compound & symmetry & case & experimental value & method & calculated electronic band gap [eV] \\
\hline
tantalum phosphide & I4$_{1}$md & -0.8% uniaxial strain along [110] & unstrained TaP (I41md): band gap = 0 eV (metallic, no gap) & WC & 0.00 \\
Sr2TeBrCl & P3m1 & - & - & HSE06+D3(BJ) & 3.76 \\
Zr$_{3}$PtNi$_{2}$Zn$_{3}$ & P$\bar{6}$2m & - & - & PBEsol & 0.00 \\
epsilon-indium sulfide & - & +1% biaxial strain in the (10-10) plane & unstrained In2S3 (β, I41/amd): band gap = 2.1 eV (indirect) & HSE06 & 1.34 \\
RbCs$_{2}$As & Fm$\bar{3}$m & - & - & HSE06 & 0.84 \\
In$_{3}$GaAs$_{4}$ & P$\bar{4}$m2 & - & In3GaAs4 (alloy, F-43m): band gap = 0.57 eV (13 K, photoluminescence) & PBEsol & 0.00 \\
HfPdCuSi$_{2}$ & I$\bar{4}$m2 & - & - & HSE06 & 0.00 \\
KAgZnSeS & P$\bar{1}$ & - & - & PBEsol+D3(BJ) & 1.58 \\
Si7C & P-4m2 & +0.5% biaxial strain in the (001) plane & - & optB88-vdW & 0.00 \\
AgTaWMo & Pmmm & - & - & HSEsol & 0.00 \\
NaAlPb2O6 & R3 & - & - & HISS+SOC & 2.71 \\
Ni$_{2}$Ga$_{2}$Sn & P$\bar{3}$m1 & -3% biaxial strain in the (0001) plane & - & HSE03 & 0.00 \\
V$_{3}$Mo$_{2}$ & Fmmm & - & - & MS2 & 0.00 \\
BeAg2SnSe4 & I-42m & - & - & PBEsol & 0.00 \\
Tl2PbICl3 & Cm & - & - & DD-RSH-CAM & 4.29 \\
CsRbAuBr & F$\bar{4}$3m & - & - & HSE06 & 3.69 \\